Simulation summary

Task: estimate the SCAN result for Sc3FeN (Pm-3m).
Answer: N(E) within ~0.2 eV of EF 0.804 states/eV per atom, spin polarization near the Fermi level -27.79 % and highest spin magnetic moment among all atomic sites 2.638 μ_B

Q: What does HSE06 give for GaSnRbF6 (P1)?
A: The computed VBM–CBM gap is 5.65 eV.

Task: estimate the GFN1-xTB (tight binding) result for wurtzite InP ([1-100] axis strained uniaxially by +1.5%).
Answer: strain energy 1.321 meV per atom and tension-positive uniaxial stress 1.086 GPa

Q: What does vdW-DF give for perovskite FeSrO3 (remark: without LO-TO splitting)?
A: The highest phonon wavenumber at q = 0 (without LO–TO splitting) is 487 cm⁻¹.
Measurements on it find a highest zone-centre phonon of 559 cm⁻¹ (cubic perovskite, 300 K, far-infrared ellipsometry).

Q: What does r2SCAN+SOC give for B20 PtAl (P213)?
A: The computed VBM–CBM gap is 0.00 eV.
In experiments on it, the band gap is 0 eV (cubic chiral B20 (FeSi type), metallic, no gap).

Task: estimate the EAM (force field) result for AlTaW2 (P42/mmc).
Answer: volume 17.3 Å3/atom

Q: What does HISS+SOC give for GaAlTa8Ge2 (P422) ((001)-plane biaxial strain: +2.4%)?
A: The computed VBM–CBM gap is 0.00 eV.

Task: estimate the r2SCAN result for low quartz (SiO2) ([0001] axis strained uniaxially by +0.5%).
Answer: strain energy 0.102 meV per atom and tension-positive uniaxial stress 0.515 GPa

Task: estimate the PBEsol result for AuPt5 (P4/mmm).
Answer: computed VBM–CBM gap 0.00 eV

Q: What does mTASK give for Ga3AlN2As2 (P3m1) (at 4 gigapascals)?
A: The N(E) within ~0.2 eV of EF is 0.054 states/eV per atom.

Task: estimate the HSE06+D3(BJ) result for SiP (P63/mmc).
Answer: computed VBM–CBM gap 0.00 eV
Experimentally, SiP (Cmc21) has a band gap of 1.71 eV.

Q: What does HSE06 give for AlBN2 (Pmn21) ((100)-plane biaxial strain: +3%)?
A: The computed minimum direct band gap is 6.029 eV.